DFT results

[GFN1-xTB (tight binding)] Rh7Ga [Fm-3m]: V/N = 14 Å³ per atom
[r²SCAN+D3(BJ)] RbScO2 [I-42d], at 3 GPa: V/N = 18 Å³ per atom; vs observed: RbScO2 (P63/mmc) at ambient pressure: volume 14.63 Å³/atom (diffraction)
[DFT-PBEsol] CsLi2TeI [I4mm]: V/N = 32 Å³ per atom
[DFT-PBEsol] Rh2PtAl3 [P4/mmm]: V/N = 14 Å³ per atom